Crystal & Space group & Case & Functional & Volume [Å³ per atom] & measured \\
\hline
Pt$_{3}$Ni$_{2}$ & P$\bar{3}$m1, trigonal & - & DFT-PBEsol & 14 & - \\
BaAlSiH & P3m1, trigonal & - & DFT-PBEsol & 20 & - \\
cubic mercury difluoride & - & uniaxial [111] strain of -0.8% & PBE+D3(BJ) & 15 & unstrained HgF2 (Fm-3m): volume = 14.17 Å³/atom (diffraction) \\
Pt$_{5}$AlP & P4/mmm, tetragonal & - & DFT (r2SCAN) & 15 & - \\
zinc-blende ZnSe & - & at 1 GPa & DFT-PBE & 23 & ZnSe (F-43m) at ambient pressure: volume = 22.55 Å³/atom (diffraction) \\
TiMoN & I-4m2 & - & DFT-PBEsol & 12 & - \\
gray antimony (Sb) & - & at 1.5 GPa & PET-OMat-S (machine-learned potential) & 31 & Sb (R-3m) at ambient pressure: volume = 30.21 Å³/atom (299 K, diffraction) \\
layered lithium cobalt dioxide & R$\bar{3}$m, rhombohedral & - & DFT-PBEsol & 8 & volume = 8.04 Å³/atom (298 K, diffraction) \\
CsNa3Cl4 & Pm-3m & - & DFT (LDA) & 28 & - \\
AlB2-type hafnium diboride & - & at 10 GPa & DFT-PBE & 10 & HfB2 (P6/mmm) at ambient pressure: volume = 9.90 Å³/atom (diffraction) \\
NbRuPtAl & P4mm & - & PET-MAD-S 1.6 (machine-learned potential) & 15 & - \\
rock-salt tantalum(IV) carbide & Fm$\bar{3}$m, cubic & at 2 GPa & DFT (LDA) & 11 & TaC (Fm-3m) at ambient pressure: volume = 11.04 Å³/atom (diffraction) \\
fcc iridium & Fm$\bar{3}$m, cubic & at 12 GPa & PET-OMAD-S (machine-learned potential) & 14 & Ir (Fm-3m) at ambient pressure: volume = 14.15 Å³/atom (diffraction) \\
RuCoNiAl$_{3}$ & P4mm, tetragonal & - & DFT-PBEsol & 12 & - \\
Cu & Fm-3m & - & DFT-PBE & 12 & volume = 11.49 Å³/atom (180 K, diffraction) \\
lanthanum oxyselenide & P$\bar{3}$m1, trigonal & - & PET-MAD-S 1.6 (machine-learned potential) & 21 & volume = 20.44 Å³/atom (diffraction) \\
In2AlN2As & I-4m2 & - & PET-OMAD-S (machine-learned potential) & 17 & - \\
CaGaC & P4/nmm, tetragonal & - & DFT-PBEsol & 17 & - \\
rock-salt ZrC & Fm-3m & - & DFT (r2SCAN) & 13 & volume = 12.98 Å³/atom (298 K, diffraction) \\
rutile SnO2 & P42/mnm & - & DFT-PBE & 13 & volume = 11.92 Å³/atom (diffraction) \\
AlB2-type magnesium diboride & - & uniaxial [0001] strain of +0.8% & DFT (r2SCAN) & 10 & unstrained MgB2 (P6/mmm): volume = 9.68 Å³/atom (diffraction) \\
brucite MgH$_{2}$O$_{2}$ & - & ε$_{biax}$ = +2% in the (0001) plane & r²SCAN+rVV10 & 8 & unstrained MgH2O2 (P-3m1): volume = 8.15 Å³/atom (diffraction) \\
BInN$_{2}$ & I$\bar{4}$2d, tetragonal & - & DFT (LDA) & 9 & - \\
Cu2TlS2 & I4/mmm & - & DFT-PBEsol & 18 & volume = 19.09 Å³/atom (diffraction) \\